Simulation summary

Formula & Space group & Case & experimental value & Method & Remark & Result \\
\hline
AsFBr₂ & Cm, #8 & in the unit cell of AsFCl₂ & - & mTASK & - & orientationally averaged effective hole mass (harmonic average) 1.327 mₑ \\
PtCe & Cmcm, #63 & - & a = 3.884, b = 10.845, c = 4.516 Å (diffraction, on the paper's own axes) & PBEsol & - & lattice parameter a 3.789 Å; lattice constant b 10.91 Å; unit-cell parameter c 4.342 Å; mass per unit volume 12.40 g cm⁻³; average nearest-neighbor distance ⟨dNN⟩ 2.919 Å; minimum nearest-neighbour distance for Pt 2.919 Å \\
Mn5V3 & Cmmm & - & - & AM05 & doubtful: it includes the strain energy of another functional's geometry & E_f 0.14 eV atom⁻¹ \\
AuLaSe₂ & Pc, #7 & - & - & r2SCAN & - & calculated band-gap energy 1.91 eV \\
ZnSnPb₅Se₇ & R3m, #160 & +1% strain applied along the [0001] axis & - & PBEsol & - & calculated band-gap energy 0.00 eV \\
NbS & P6₃/mmc, #194 & wurtzite-type initial configuration & - & PET-MAD-S 1.6 (machine-learned potential) & - & energy relative to the NiAs-type phase 425.7 meV/atom \\
CdZnGe₂P₂As₂ & C2, #5 & - & - & SCAN+rVV10 & - & calculated minimum vertical band gap 0.708 eV \\
ZrO5 & Cmcm & - & - & r2SCAN+D3(BJ) & - & average volume per atom 13.2 A^3/atom \\
Hf3TiS8 & - & sheet & - & GW (G₀W₀@PBE) & - & calculated minimum vertical band gap 2.385 eV \\
Al₃Co₃Ti₂ & P4mm, #99 & - & - & EAM (force field) & - & compression modulus 102 GPa \\
C₂₂H₂₄S₂ & P1̄, #2 & - & - & r2SCAN+D3(BJ) & - & calculated minimum vertical band gap 2.831 eV \\
W3ZrS7Te & P3m1 & +1.6% biaxial strain in the (0001) plane & - & HSE06+D3(BJ) & - & density of states N(E) averaged over approximately EF ± 0.4 eV 0.123 states/eV per atom \\